When low quartz (SiO2) (-2.4% biaxial strain in the (0001) plane) is calculated with DFT (PBE) (remark: doubtful), the hole mass (harmonic mean over directions) is 3.480 m_e.
We ran DFT (PBE) on PbTi2HfS6 (space group P4/mmm) and found that its energy of formation is -0.74 eV per atom.
We ran DFT (PBEsol) on a 2D slab of SnSe2 (+6% biaxial strain in its plane) and found that its lowest optical phonon at the zone centre (negative if imaginary) is 107.5 cm⁻¹.
We ran PBE+D3(BJ) on monoclinic AlNbAs2Cl2 (space group P2/m, no. 10) and found that its energy of formation is -0.49 eV per atom.
When orthorhombic Ca3In2Bi4 (space group Pnnm, no. 58) is calculated with DFT (PBEsol), the volume is 31.6 Å³ per atom.
When TiO2-B (+3.6% uniaxial strain along [010]) is calculated with GFN1-xTB (tight binding) (remark: doubtful), the mean electron mass is 2.74 electron masses. Experiment gives unstrained TiO2 (anatase, I41/amd) an electron mass of 1 m_e (single crystal).
When orthorhombic TaNb3N4 (space group Pmmm, no. 47) is calculated with DFT (PBE), the energy of formation is -1.03 eV per atom.
We ran DFT-LDA on rutile ZnF2 (space group P4_2/mnm, no. 136) (+0.8% biaxial strain in the (001) plane) and found that its mean electron mass is 0.42 electron masses.
When a sheet of ZrNCl (+1.2% biaxial strain in its plane) is calculated with WC, the ionization potential is 6.37 eV.
We ran DFT (PBEsol) on LiMg (space group P-6m2) (on the lattice of LiCd) and found that its calculated band gap is 0.00 eV.
When orthorhombic TaW2Ti (space group Pmmm, no. 47) is calculated with EAM (force field), the shear modulus (Hill average) is 95.95 GPa, the Young's modulus (Hill average) is 249.7 GPa, the Poisson's ratio (Hill average) is 0.301, the longitudinal speed of sound in a polycrystal is 4.773 km/s, the transverse speed of sound in a polycrystal is 2.546 km/s and the elastic Debye temperature is 331.1 K.
We ran DFT (PBE) on orthorhombic OsPAs (space group Pmn2_1, no. 31) (at 4 GPa) and found that its longest distance from Os to its first shell of neighbours is 2.516 Å and its change in volume is -2.048 %.
When rock-salt YAs (space group Fm-3m) is calculated with BLYP, the volume is 25.9 Å³ per atom. When YAs (Fm-3m) is measured, the volume is 24.21 Å³/atom (diffraction).
When face-centered cubic W is calculated with DFT (PBEsol), the volume is 16.0 Å³ per atom. Experiment gives W (Im-3m) a volume of 15.85 Å³/atom (diffraction).
We ran r2SCAN meta-GGA on monoclinic LaScTiBiO6 (space group Pm, no. 6) (remark: doubtful) and found that its density of states within about 0.2 eV of the Fermi level is 0.037 states/eV per atom.
When LiPt2 (space group Fd-3m) is calculated with DFT (PBEsol) (remark: doubtful), the density of states within about 0.2 eV of the Fermi level is 0.383 states/eV per atom.